| compound | symmetry | case | functional | remark | result | lab value |
|---|---|---|---|---|---|---|
| Ruddlesden-Popper strontium orthotitanate | I4/mmm | +2% biaxial strain parallel to (110) | PET-OMat-S (machine-learned potential) | - | cell volume per atom 14.3 Å³ per atom | unstrained Sr2TiO4 (I4/mmm): volume = 13.58 Å³/atom (diffraction) |
| Sn3Ge3N8 | Pm | -2% biaxial strain parallel to (001) | PBEsol | - | strain energy 7.623 meV/atom; ⟨σ∥⟩ (tension positive) -4.314 GPa | - |
| Zn7S6Se | Imm2 | -1.5% biaxial strain in the (001) plane | MACE-MPA-0 (machine-learned potential) | - | strain energy 2.270 meV/atom; ⟨σ∥⟩ (tension positive) -1.188 GPa | - |
| Bi2SeTe2 | - | freestanding sheet | HSE06@PBE | doubtful | E_vac − E_CBM 4.71 eV | - |
| Bi2Se | P-3m1 | - | r2SCAN+D4 | - | cell volume per atom 31.2 Å³ per atom | - |
| B2NSb | C2/m | - | r²SCAN | doubtful: it includes the strain energy of another functional's geometry | heat of formation 0.10 eV per atom | - |
| SnReS4 | P3m1 | - | PBE | - | magnetic moment per atom 0.14 μ_B/atom | - |
| ZrMoN2 | P-3m1 | - | PBE | without LO-TO splitting | highest phonon wavenumber at q = 0 (without LO–TO splitting) 540 cm⁻¹ | - |